First-principles data

LDA gives GaSiSb [P-3m1, no. 164] (at the lattice parameters of GaGeSb) an electronic DOS in a window of about ±0.2 eV centered on the Fermi energy of 0.060 states/eV per atom.

PBE0-1/3 gives CaCdO2 [P4/mmm, no. 123] a calculated bandgap of 3.17 eV. Experiment gives Cd0.5Ca0.5O (alloy, Fm-3m) an optical gap of 2.83 eV.

HSE06 gives NbW [Fd-3m] (remark: doubtful: it includes the strain energy of another functional's geometry) a total energy with respect to the Cmmm structure of -19.57 meV atom⁻¹.

MACE-MPA-0 (machine-learned potential) predicts that AlSb [P63/mmc] (+2% biaxial strain in the (0001) plane, other dimensions held) has an E_strain of 6.381 meV atom⁻¹ and an average in-plane stress (tensile positive) of 2.051 GPa.